DFT results

Co6N in P-31m; MACE-MPA-0 (machine-learned potential); elastic constant C44 80.63 GPa; Poisson's ratio (Hill average) 0.290; longitudinal speed of sound in a polycrystal 5.882 km/s; transverse speed of sound in a polycrystal 3.198 km/s; elastic Debye temperature 491.5 K
HgGaSbSe in R3m, on the lattice of HgGaSbTe; SevenNet-l3i5 (machine-learned potential); elastic constant C44 12.75 GPa; Poisson's ratio (Hill average) 0.247; longitudinal speed of sound in a polycrystal 2.792 km/s; transverse speed of sound in a polycrystal 1.618 km/s; elastic Debye temperature 166.3 K
Ir2Co3Ag in P3m1, trigonal; PET-OMat-S (machine-learned potential); elastic constant C44 55.23 GPa; Poisson's ratio (Hill average) 0.295; longitudinal speed of sound in a polycrystal 4.619 km/s; transverse speed of sound in a polycrystal 2.489 km/s; elastic Debye temperature 348.1 K
YFe2Al2 in I4/mmm; MACE-MPA-0 (machine-learned potential); elastic constant C44 57.79 GPa; Poisson's ratio (Hill average) 0.276; longitudinal speed of sound in a polycrystal 5.711 km/s; transverse speed of sound in a polycrystal 3.177 km/s; elastic Debye temperature 412.8 K
Pt3Co5Pd2 in P3m1; EAM (force field); elastic constant C44 55.03 GPa; Poisson's ratio (Hill average) 0.374; longitudinal speed of sound in a polycrystal 4.652 km/s; transverse speed of sound in a polycrystal 2.089 km/s; elastic Debye temperature 298.4 K
Ag3GeF7 in R3m, rhombohedral; PET-MAD-S 1.6 (machine-learned potential); elastic constant C44 16.99 GPa; Poisson's ratio (Hill average) 0.387; longitudinal speed of sound in a polycrystal 3.748 km/s; transverse speed of sound in a polycrystal 1.612 km/s; elastic Debye temperature 230.1 K
Mg3HgZnS5 in R3m; SevenNet-0 (machine-learned potential); elastic constant C44 17.13 GPa; Poisson's ratio (Hill average) 0.335; longitudinal speed of sound in a polycrystal 4.773 km/s; transverse speed of sound in a polycrystal 2.378 km/s; elastic Debye temperature 278.2 K
CaFeNiSi2 in I-4m2, tetragonal; PBEsol; elastic constant C44 89.66 GPa; Poisson's ratio (Hill average) 0.224; longitudinal speed of sound in a polycrystal 6.981 km/s; transverse speed of sound in a polycrystal 4.162 km/s; elastic Debye temperature 559.8 K
Ru3AlCo3 in R3m, rhombohedral; PET-OMat-S (machine-learned potential) (remark: not the ground state); elastic constant C44 90.23 GPa; Poisson's ratio (Hill average) 0.280; longitudinal speed of sound in a polycrystal 6.062 km/s; transverse speed of sound in a polycrystal 3.351 km/s; elastic Debye temperature 475.4 K
Al6P2AsSb3 in P3m1, trigonal; SevenNet-l3i5 (machine-learned potential); elastic constant C44 22.79 GPa; Poisson's ratio (Hill average) 0.306; Vickers hardness (empirical estimate) 3.869 GPa; longitudinal speed of sound in a polycrystal 5.059 km/s; transverse speed of sound in a polycrystal 2.676 km/s; elastic Debye temperature 301.9 K
CaIr2Sn7 in I4/mmm, tetragonal; PET-OMat-S (machine-learned potential); elastic constant C44 20.32 GPa; Poisson's ratio (Hill average) 0.360; longitudinal speed of sound in a polycrystal 3.592 km/s; transverse speed of sound in a polycrystal 1.678 km/s; elastic Debye temperature 195.0 K
ordered Cd0.2Hg0.4Zn0.4Te in R3m, rhombohedral; Stillinger-Weber (force field); elastic constant C44 14.87 GPa; Poisson's ratio (Hill average) 0.331; longitudinal speed of sound in a polycrystal 3.247 km/s; transverse speed of sound in a polycrystal 1.631 km/s; elastic Debye temperature 172.5 K
MgCdZnSe3 in P6_3mc, hexagonal; MACE-MPA-0 (machine-learned potential); elastic constant C44 14.77 GPa; Poisson's ratio (Hill average) 0.330; longitudinal speed of sound in a polycrystal 3.921 km/s; transverse speed of sound in a polycrystal 1.977 km/s; elastic Debye temperature 219.8 K
9R-zinc sulfide; Stillinger-Weber (force field); elastic constant C44 20.48 GPa; Poisson's ratio (Hill average) 0.372; longitudinal speed of sound in a polycrystal 5.162 km/s; transverse speed of sound in a polycrystal 2.329 km/s; elastic Debye temperature 289.2 K [experimental value: ZnS (F-43m): Poisson's ratio 0.32 (295 K, Voigt-Reuss-Hill average of measured elastic constants); ZnS (phase not stated): Debye temperature 306 K (298 K, from elastic constants, from room-temperature elastic constants); ZnS (sphalerite, F-43m): longitudinal speed of sound 5.36 km/s, transverse speed of sound 2.56 km/s]
ordered In0.25Ga0.75P0.75Sb0.25 in P3m1, trigonal; PET-OMAD-S (machine-learned potential); elastic constant C44 26.43 GPa; Poisson's ratio (Hill average) 0.288; Vickers hardness (empirical estimate) 4.861 GPa; longitudinal speed of sound in a polycrystal 4.757 km/s; transverse speed of sound in a polycrystal 2.595 km/s; elastic Debye temperature 301.3 K
K2ScH5 in P4/mmm, tetragonal; PET-OMat-S (machine-learned potential); elastic constant C44 5.38 GPa; Poisson's ratio (Hill average) 0.259; longitudinal speed of sound in a polycrystal 4.283 km/s; transverse speed of sound in a polycrystal 2.441 km/s; elastic Debye temperature 298.1 K